[DFT-r2SCAN] intermetallic Nd4Mg3Co2 (P2/m): shear elastic modulus = 19 GPa, Young's modulus of elasticity = 50 GPa
[DFT-r2SCAN] ScIr2B2 (scandium iridium boride) (Fddd): magnetization M = 0.0 μ_B/atom
[DFT-PBEsol] intermetallic V3Zn (221) surface (Pm-3n): surface energy σ = 2.5 J/m2
[DD-RSH-CAM with spin-orbit coupling] AsPSiZn (I212121): computed band gap Eg = 1.8 eV
[DFT-r2SCAN] WC-type molybdenum mononitride: crystallographic density Dx = 9.06 g cm⁻³, energy above the convex hull of competing phases = 140 meV atom⁻¹, E_coh = 5.62 eV atom⁻¹, density of states at the Fermi energy = 0.53 per eV per atom [measured: MoN (hexagonal): density = 9.2 g/cm³ (298 K)]
[r2SCAN+rVV10] Bi4InSe7 (P-3m1): majority-minus-minority spin polarisation of the current = 0.00 %, √⟨v_F²⟩ = 1.87 10⁵ m/s, min. plasma freq. over all directions = 0.62 eV, ρ0λ = 43.7 10⁻¹⁶ Ω m², ρλ figure of merit along the optimum axis = 31.8 10⁻¹⁶ Ω m², resistivity–mean free path product along the least favorable axis = 174.5 10⁻¹⁶ Ω m²
[DFT-r2SCAN] Er3CuAl3Si2 (P-62m): shear elastic modulus = 67 GPa, Young's modulus of elasticity = 163 GPa
[r2SCAN, with independent particles] Nb5Se4 (I4/m): 365 nm k value of the film = 2.41, film refractive index at 365 nm = 2.37
[Meep, on r2SCAN] Fe5Al6 (Immm): extinction ratio of the wire grid at 193 nm = 21.7 dB, transmission of the wire grid at 193 nm = 33 %
[DFT-r2SCAN] CMo2Si2Y2 (C2/m): average interband ε2 from 800 to 2500 nm = 28.6, average 700–1350 nm optical absorption per particle volume for a small spherical nanoparticle in water = 5.0 μm² per μm³, average 400–700 nm optical absorption per particle volume for a small spherical nanoparticle in water = 13.6 μm² per μm³
[DFT-HSE06] SrLaTa2O3N3 (R32): magnetization M = 0.0 μ_B/atom
[DFT-r2SCAN] MgCN2 (magnesium cyanamide) (R-3m): magnetization M = 0.0 μ_B/atom
[r2SCAN+rVV10] AgAlSnSe4 (silver aluminum tin selenide) (I-4): magnetization M = 0.0 μ_B/atom
[r2SCAN+rVV10] calcium metagermanate perovskite (Pnma): bulk modulus B = 204 GPa [measured: bulk modulus = 194.6 GPa (ultrasonic interferometry with synchrotron X-rays)]
[DFT-r2SCAN] Nb2Si (I4/mcm): majority-minus-minority spin polarisation of the current = 0.00 %, min. plasma freq. over all directions = 2.87 eV, largest plasma energy ħω_p along any direction = 3.85 eV, ρ0λ = 17.5 10⁻¹⁶ Ω m², ρλ figure of merit along the optimum axis = 13.6 10⁻¹⁶ Ω m², resistivity–mean free path product along the least favorable axis = 20.5 10⁻¹⁶ Ω m²
[r2SCAN+rVV10] luzonite-type In0.25Ga0.75As: r2SCAN phonon thermal conductivity in the a direction at 300 K from Boltzmann transport theory = 24.37 W m-1 K-1, b-axis lattice thermal conductivity at 300 K from the Boltzmann transport equation with r2SCAN = 24.37 W m-1 K-1, κph ∥ c (300 K, BTE, r2SCAN) = 24.37 W m-1 K-1, phonon mean free path at which the normalized cumulative κL reaches 0.5 (BTE with r2SCAN, T = 300 K) = 251.4 nm, average LTC at 300 K excluding isotope scattering, from r2SCAN Boltzmann transport calculations = 24.58 W m-1 K-1, four-phonon contribution to the total scattering rate of heat-carrying phonons at 300 K (BTE, r2SCAN) = 11.1 %
[DFT-r2SCAN] Co3Ge (cobalt germanide) (P63/mmc): enthalpy of formation = 0.1 eV atom⁻¹
[r2SCAN with independent particles and HSE06's gap, at long wavelengths] orthorhombic zinc silicon nitride: static birefringence Δn (IPA) = 0.030, static refractive index in the independent-particle approximation = 2.10 [measured: ZnSiN2 (Pna21): refractive index = 2.18 (film, at 676.4 nm, in the basal plane, TM guided mode, assumed to be n_y)]
[DFT-HSE06] ordered Mg0.5Hg0.5Se (I-42d): computed smallest valence-to-conduction band separation at the same k-point = 1.65 eV, computed band gap including spin-orbit coupling = 1.54 eV
[vdW-DF-cx] LiSnP (lithium tin phosphide) (R-3m): magnetization M = 0.0 μ_B/atom
[DFT-r2SCAN] Sc3GaO (Pm-3m): volume = 16 Å³ per atom
[DFT-r2SCAN] O6SiSrTe (11-22) surface (P312): surface energy σ = 1.1 J/m2
[r2SCAN+U] K2NaMoF6 (potassium sodium molybdenum fluoride) (Fm-3m) (remark: the magnetic order is undecided): highest magnetic moment on any atom = 1.72 μB, magnetic polarization J = 0.23 T, energy change from FM to the most stable non-FM ordering = 0.0 meV per magnetic atom
[HSE06, with a core hole] CuNbO3 (C2/m): HSE06 range of O 1s core-level binding energies over all sites = 0.11 eV